## AgCuIn₂Se₂S₂ [#81], +1.6% biaxial strain in the (100) plane, other dimensions held
DFT-PBE results
theoretical electronic band gap: 0.00 eV

## CsCl-type CsBr [Pm-3m]
PBE0 results
theoretical electronic band gap: 6.54 eV
measured: band gap = 7.3 eV

## SnSi₅Ge₆ [#5], +2% biaxial strain in the (010) plane, other dimensions held
DFT-PBE results
theoretical electronic band gap: 0.26 eV

## La₂PbSnO₆ [#148]
DFT-PBE results
theoretical electronic band gap: 2.59 eV